When tetragonal intermetallic Y5RuCu4(110) [P4/mmm] (4.8 Å film) is calculated with DFT (PBEsol), the calculated band gap is 0.00 eV.
We ran DFT (r2SCAN) on orthorhombic thallium indium iodide TlIn4I5(100) [Immm] (4.8 Å film) and found that its calculated band gap is 3.09 eV.
We ran hybrid DFT (HSE06) on B2 FeSi(110) (5.8 Å film) and found that its calculated band gap is 0.00 eV. When bulk FeSi (B20 cubic chiral, P213) is measured, the band gap is 0.06 eV (single crystal, electrical resistivity).
We ran hybrid DFT (HSE06) on rhombohedral InGa3PAs3(11-20) [R3m] (6.1 Å film) and found that its calculated band gap is 0.93 eV.